Computed values

Formula & Symmetry & Case & Theory & Remark & Volume [Å³ per atom] & measured \\
\hline
Ti$_{2}$Pt$_{3}$Rh$_{3}$ & #166 & - & r2SCAN meta-GGA & - & 14.5 & - \\
Pt8SeS7 & P1 & +1.6% uniaxial strain along [010] & CHGNet 0.3.0 (machine-learned potential) & - & 18.0 & - \\
MoMnGaC & P-3m1 & - & HISS & doubtful & 12.8 & - \\
CoPd$_{2}$PtTe$_{6}$ & #148 & at 2 GPa & DFT (PBEsol) & - & 21.8 & - \\
Ga3NSb2 & P3m1 & - & PET-MAD-S 1.6 (machine-learned potential) & - & 22.9 & - \\
AgIn$_{2}$AsS$_{2}$ & #119 & - & optB88-vdW & - & 27.1 & - \\
CsKTeF6 & P312 & - & HSE06 hybrid DFT & - & 24.3 & - \\
Cs2SiS3 & C2/m & - & DFT (PBEsol) & - & 32.4 & - \\
FeCuP$_{2}$O$_{6}$ & #146 & - & PET-OMat-S (machine-learned potential) & - & 14.9 & - \\
Nb$_{3}$Ru$_{4}$In & #166 & -0.75% biaxial strain in the (0001) plane & HSE06 hybrid DFT & - & 15.5 & - \\
Na$_{2}$Hg$_{2}$CaBi$_{2}$ & #166 & +1% biaxial strain in the (0001) plane & MACE-MPA-0 (machine-learned potential) & - & 32.0 & - \\
Hf$_{3}$Ta$_{2}$N$_{5}$ & #12 & +1.2% biaxial strain in the (001) plane & DFT (PBEsol) & - & 11.1 & - \\
YTiBr6 & Fm-3m & - & DFT-LDA & - & 35.4 & - \\
NaCl-type indium monoselenide & - & - & SevenNet-l3i5 (machine-learned potential) & - & 26.1 & - \\
Mg$_{2}$HfZrRh$_{2}$Ga$_{2}$ & #42 & - & r2SCAN meta-GGA & - & 17.3 & - \\
TiZnAl & P63/mmc & - & DFT (PBEsol) & - & 15.1 & - \\
BaRh$_{2}$Sn & #194 & - & HSE06 hybrid DFT & - & 24.5 & - \\
C$_{10}$H$_{14}$O$_{4}$Pt & #2 & -1% biaxial strain in the (001) plane & r2SCAN+rVV10 & - & 8.9 & unstrained C10H14O4Pt (P-1): volume 9.54 Å³/atom (200 K, diffraction) \\
Hf$_{2}$ZrSe$_{6}$ & #148 & - & HSE06+D3 & - & 25.7 & - \\
CuFeBr$_{2}$I$_{2}$ & #1 & -1% biaxial strain in the (001) plane & r2SCAN meta-GGA & - & 33.3 & - \\
cubic lanthanum cobaltite & - & - & DFT (PBEsol) & - & 10.8 & volume 11.15 Å³/atom (diffraction) \\
Gd$_{2}$Mn$_{2}$O$_{7}$ & #12 & -2.4% uniaxial strain along [100] & r2SCAN meta-GGA & - & 14.7 & - \\
Co2PtPdSi2 & P-4m2 & - & r2SCAN meta-GGA & - & 13.6 & - \\
PtNi$_{7}$ & #187 & -1.2% biaxial strain in the (0001) plane & r2SCAN meta-GGA & - & 11.1 & - \\
1T-PdSe2 & P-3m1 & -1% uniaxial strain along [1-100] & HSEsol & - & 19.1 & unstrained PdSe2 (Pbca): volume 21.20 Å³/atom (diffraction) \\
MnFeCoNi$_{5}$ & #123 & - & DFT (PBEsol) & - & 10.7 & - \\
Ba$_{3}$RhC$_{3}$N$_{3}$ & #176 & -1.6% uniaxial strain along [11-20] & DFT (PBEsol) & - & 21.0 & - \\
B20 RhSn & - & at 3 GPa & DFT (PBEsol) & - & 16.6 & RhSn (P213) at ambient pressure: volume 16.90 Å³/atom (diffraction) \\
Cs2La2TeSe3 & P3m1 & - & DFT (PBEsol) & - & 36.4 & - \\
ScNi$_{2}$ & #227 & - & r2SCAN+rVV10 & - & 13.3 & volume 13.84 Å³/atom (diffraction) \\
HfFeZn$_{4}$ & #216 & - & SevenNet-l3i5 (machine-learned potential) & - & 14.5 & - \\
Ba$_{7}$Ga$_{3}$O$_{2}$ & #65 & - & DFT (PBEsol) & - & 30.1 & - \\